Simulation summary

PET-OMat-S (machine-learned potential) predicts that hexagonal Ni2In in P6_3/mmc has a volume of 14.0 Å³/atom. When it is measured, the volume is 12.97 Å³/atom (diffraction).